Formula  Space group  System  Method  Result  expt.
VFe2Be  Fm-3m  (311) surface  r2SCAN  surface energy 2.55 J m⁻²  -
Zr2Ti2GaC3 (zirconium titanium gallium carbide)  P6_3/mmc, hexagonal  beryllium interstitial  r2SCAN  binding energy Eb of one inserted Be atom 0.22 eV; relaxation volume of one Be interstitial 2.4 Å3; Δμ_tot of the cell upon incorporation of a single Be atom 0.00 Bohr magnetons  -
PbFCl-type BaBrF  -  -  HSE06  theoretical Eg^dir 6.09 eV  band gap = 8.3 eV (excitation spectrum threshold)
NaBa7W8O32 (sodium barium tungsten oxide)  I-4, tetragonal  -  B3LYP  crystal density 5.93 g cm⁻³; energy above the lowest-energy combination of other phases 53 meV/atom  -
Tl2HfSe3 (thallium hafnium selenide)  P2_1/m, monoclinic  -  DD-r2SCANH with spin-orbit coupling  theoretical electronic band gap 1.05 eV  -
Cu8Ga7BO16  P1  -  r2SCAN  electronic contribution to the dielectric constant from r2SCAN 5.30  -
HfMoGe  Pnma  -  r2SCAN  shear modulus 102 GPa; Young's modulus E 258 GPa  -
Zr7OsPd16Ga8  Fm-3m  -  r2SCAN  theoretical electronic band gap 0.00 eV  -